Simulation summary

According to HSE12s, ordered Pd$_4$Te$_{0.5}$S$_{0.5}$ [P$\bar{4}$] (-0.8% biaxial strain in the (001) plane) has an average volume per atom of 16 Å³/atom.
According to DFT-LDA, antifluorite Mg$_2$Si (+1% biaxial strain in the (001) plane) has an average volume per atom of 21 Å³/atom. Measurements on unstrained Mg2Si (Fm-3m) find a volume of 21.34 Å³/atom (diffraction).
At the r2SCAN+D3(BJ) level, As$_4$Se$_3$ [R$\bar{3}$m] shows a heat of formation of -0.1 eV/atom.
At the LAK level, Ta$_4$Ti$_2$CN$_5$ [P3m1] shows a magnetic moment of 0.2 Bohr magnetons per atom.